Simulation summary

Compound & Symmetry & System & Theory & Calculated minimum vertical band gap [eV] & lab value \\
\hline
PbBi$_{2}$ZrO$_{6}$ (lead bismuth zirconium oxide) & Pmm2, no. 25 & - & TPSS & 1.292 & - \\
ordered Hf$_{0.5}$Ti$_{0.5}$O$_{2}$ & Pmn2$_{1}$, no. 31 & - & r2SCAN meta-GGA & 2.508 & - \\
Ba$_{2}$SnTiO$_{6}$ (barium tin titanium oxide) & P4/mmm, no. 123 & - & PBEsol0 & 4.158 & - \\
ordered W$_{0.5}$Mo$_{0.5}$O$_{3}$ & P4/nmm, no. 129 & +1% (110) biaxial strain, out-of-plane dimension fixed & HSE06@PBE & 1.408 & - \\
GeSi$_{2}$O$_{6}$ & C2, no. 5 & biaxial ε$_{∥}$ = +3%, (001) plane & DFT (PBEsol) & 4.790 & - \\
ordered In$_{0.75}$Ga$_{0.25}$As & Amm2, no. 38 & under an applied pressure of 8 GPa & PBEsol0 & 1.462 & In0.75Ga0.25As (alloy, F-43m) at ambient pressure: band gap 0.57 eV (13 K, photoluminescence) \\
ordered Ga$_{1.5}$Al$_{0.5}$O$_{3}$ & R3, no. 146 & uniaxially strained by +1.5% along [0001] & GW (G0W0 from PBE) & 5.413 & Ga1.5Al0.5O3 (alloy, monoclinic beta, C2/m): band gap 5.15 eV (film, XPS energy loss onset) \\
Cs$_{2}$S (cesium sulfide) & P6$_{3}$/mmc, no. 194 & - & DFT (PBEsol) & 2.333 & - \\
MgH4As2O8 & P-1 & - & HSE06@PBE & 5.457 & - \\
AlGaZnO$_{4}$ (aluminum gallium zinc oxide) & Imma, no. 74 & - & mBJ & 5.173 & - \\
ordered Mg$_{0.25}$Zn$_{0.75}$S & P3m1, no. 156 & uniaxial strain ∥ [0001]: -3.6%, transverse dimensions constant & HSE06@PBE & 3.691 & Mg0.25Zn0.75S (alloy, P63mc): band gap 3.95 eV (film, 300 K, optical transmission) \\
ordered In$_{0.5}$Al$_{0.5}$Sb & P-4m2, no. 115 & - & DFT (PBEsol) & 0.551 & - \\
ZrHfO4 & I-4m2 & - & GW (G0W0 from PBE) & 6.056 & - \\
ordered Ge$_{1.5}$Si$_{1.5}$N$_{4}$ & C2, no. 5 & +3% [010]/[001] shear strain & HSE06@PBE & 4.729 & - \\
CdZnSSe & P3m1, no. 156 & - & r2SCAN meta-GGA & 1.326 & Cd0.5Zn0.5S0.5Se0.5 (wurtzite, P63mc): band gap 2.43 eV (film, 300 K, optical transmission) \\
ordered In$_{0.5}$Ga$_{0.5}$N & P3m1, no. 156 & - & HSE06@PBE & 1.092 & In0.5Ga0.5N (alloy, wurtzite, P63mc): band gap 1.75 eV (film, 295 K, optical absorption) \\
CdSnBr$_{4}$ (cadmium tin bromide) & P4/nmm, no. 129 & - & GLLB-SC & 1.532 & - \\
NaMgSb & P4/nmm & - & revTPSS & 1.234 & - \\
Al$_{2}$O$_{3}$ (aluminum oxide) & R3m, no. 160 & - & DFT (PBEsol) & 4.141 & Al2O3 (α, R-3c): band gap 8.8 eV (300 K) \\
ScGaO$_{3}$ (scandium gallium oxide) & R32, no. 155 & - & DFT (PBE) & 3.955 & - \\
La$_{2}$ScYO$_{6}$ (lanthanum scandium yttrium oxide) & P4/mmm, no. 123 & - & DFT-LDA & 1.915 & - \\
LaBi$_{2}$O$_{4}$Cl & P4/mmm, no. 123 & - & PBE0@PBE & 3.418 & LaBi2O4Cl (P21/c): band gap 2.79 eV (powder, optical absorption edge) \\
Li2ZnTiO4 & P-6m2 & - & DFT (PBE) & 0.796 & - \\
CuLaTe$_{2}$ (copper lanthanum telluride) & R-3m, no. 166 & - & DFT (PBEsol) & 1.075 & - \\